3R-ZnIn2S4
functional: PBE+D3(BJ)
calculated largest gap near E_F: 0.299 eV
calculated energy separation between the highest filled and lowest empty states: 0.299 eV
experimental value: band gap 2.86 eV (single crystal, optical absorption at room temperature)

WSiC2 [R3m], (11-20) facet, 7.7 Å thin film
functional: DFT (PBEsol)
mean distance to the closest neighbouring atom: 1.890 Å
slab thickness between the outermost nuclei: 6.504 Å
minimum interatomic distance: 1.805 Å

β-BeO, (001) facet, 12.1 Å thin film
functional: Tersoff (force field)
surface formation energy: 1.57 J/m²

Ga2O3, (100)-oriented film, ~12 Å thick, outermost Ga replaced by Al
functional: SCAN
CBM depth below vacuum: 4.21 eV

In4AlP3As2 [Cm], (010) surface, 6.2 Å film
functional: HSE06@PBE
valence band maximum below the vacuum level: 5.59 eV

TbYFe4 [F-43m], Zr(Y), 1-in-4 replacement
functional: DFT (PBEsol)
remark: doubtful
D(E) averaged from about 0.4 eV below to about 0.4 eV above E_F: 1.900 states/eV per atom
near-E_F spin polarization: -55.84 %

Mg3Tm [Pm-3m]
functional: DFT (PBEsol)
magnetic moment per atom: 0.32 μ_B/atom

ZrGeSi2N4O2 [P1]
functional: DFT (PBE)
remark: doubtful: it includes the strain energy of another functional's geometry
enthalpy of formation: -1.32 eV/atom

Zn2Sn2As3P [C2]
functional: DFT (PBEsol)
volume: 24.3 Å³/atom

AlBAs2 [I212121]
functional: r2SCAN meta-GGA
a-axis lattice constant: 5.247 Å
b: 5.360 Å
unit-cell edge length c: 20.45 Å

Ge2SeS, free-standing 2D crystal
functional: MACE-MPA-0 (machine-learned potential)
enthalpy of formation: -0.23 eV/atom

In3Ga5P6AsSb [Cm]
functional: DFT (PBE)
volume: 24.3 Å³/atom